Simulation summary

compound & space group & case & theory & remark & result & measured \\
\hline
Ti2NbBi & P4/mmm & - & r2SCAN meta-GGA & - & electronic DOS in a window of about ±0.2 eV centered on the Fermi energy 0.755 states/eV per atom; ⟨v_F⟩ 3.350 10⁵ m/s & - \\
CaScLi2Ga2 intermetallic & P-3m1 & - & MACE-MPA-0 (machine-learned potential) & - & second-order elastic constant C44 18.49 GPa; Poisson's ratio from the Hill-averaged bulk and shear moduli 0.251; longitudinal wave velocity of the polycrystalline aggregate 4.522 km/s; transverse elastic wave velocity in the polycrystal 2.607 km/s; θ_D from the mean sound velocity 312.2 K & - \\
beryllium cadmium zinc telluride BeCd2ZnTe4 & R3m & - & PBE0+SOC & - & atomic volume 30.3 Å3/atom & - \\
RbSbF6 & Fm-3m & - & HSE06+BSE & - & binding energy E_bind of the lowest momentum-direct exciton 4.586 eV; lowest optically allowed excitonic transition energy 4.403 eV; refractive index n at 589 nm with electron-hole interaction 1.350 & - \\
CdPbSe2 & Pmc21 & - & HSE12s & - & atomic volume 33.4 Å3/atom & - \\
HfCuRhIn intermetallic & F-43m & - & DFT (PBEsol) & - & bulk modulus B_0 163 GPa & - \\
indium tungsten nitride InWN3 & P21/m & - & DFT (PBEsol) & - & static k value 25.3 & - \\
rocksalt lutetium monoselenide & Fm-3m & - & DFT (PBEsol) & - & atomic volume 21.4 Å3/atom & volume = 21.67 Å³/atom (diffraction) \\
barium lutetium silver selenide BaLuAgSe3 & Cmcm & - & DD-RSH-CAM & - & computed smallest valence-to-conduction band gap at the same k-point 2.874 eV & - \\
PtZnSi & F-43m & - & DFT-LDA & - & ΔE_f -0.45 eV per atom & - \\
calcium magnesium sulfide CaMgS2 & Cmcm & - & LMBJ & - & directionally averaged hole effective mass (harmonic mean) 0.702 mₑ & - \\
barium manganese antimonide BaMn2Sb2 & I4/mmm & +3% strain applied along the [100] axis & HSE12s & not the ground state & computed E_g 0.00 eV & unstrained BaMn2Sb2 (tetragonal ThCr2Si2-type, I4/mmm): band gap = 0.41 eV (four-probe electrical resistivity) \\
lithium bismuth titanium oxide LiBiTi2O6 & Pmm2 & - & DFT (PBEsol) & - & ΔE_f -2.52 eV per atom & - \\
Ba2LaZrO6 & C2/m & at 12 GPa & r2SCAN meta-GGA & - & atomic volume 15.4 Å3/atom & - \\
AlGa2AsSb2 & P3m1 & - & r2SCAN meta-GGA & without LO-TO splitting & maximum zone-center phonon frequency (no LO-TO splitting) 332 cm^-1 & - \\
Mn3FeAl4 intermetallic & P4/mmm & - & DFT (PBEsol) & without LO-TO splitting & maximum zone-center phonon frequency (no LO-TO splitting) 366 cm^-1 & - \\